{"formula": "AlCrP2O2N4", "sg": "P-1", "case": "temperature: 300, grain: 20", "xc": "DFT-r2SCAN", "remark": "without scattering by spins", "κ_L along the highest-κ direction at 300 K (r2SCAN, BTE) [W/m-K]": 70.64, "mean κ_lat at 300 K with no phonon–isotope scattering (r2SCAN phonon BTE) [W/m-K]": 58.07, "a-axis lattice thermal conductivity at 300 K (r2SCAN, phonon BTE) [W/m-K]": 47.71, "phonon thermal conductivity along b at 300 K from r²SCAN Boltzmann transport calculations [W/m-K]": 70.42, "lattice contribution to the c-axis thermal conductivity at 300 K from Boltzmann transport theory at the r2SCAN level [W/m-K]": 57.91}
{"formula": "AlCl3", "sg": "I4132", "xc": "DFT-r2SCAN", "atomic volume [Å^3/atom]": 28.7, "experimental value": "AlCl3 (C2/m): volume 22.09 Å³/atom (diffraction)"}
{"formula": "TiMoRe2", "sg": "R3m", "xc": "DFT-r2SCAN", "mass density [g/cm^3]": 14.25, "cohesive energy E_c [eV per atom]": 6.66, "density of states at the Fermi energy [per eV per atom]": 0.441}
{"formula": "Sc2SbO2", "sg": "I4/mmm", "xc": "DFT-r2SCAN", "mass density [g/cm^3]": 4.89, "energy relative to competing phases [meV per atom]": 61, "cohesive energy E_c [eV per atom]": 6.07, "density of states at the Fermi energy [per eV per atom]": 0.11}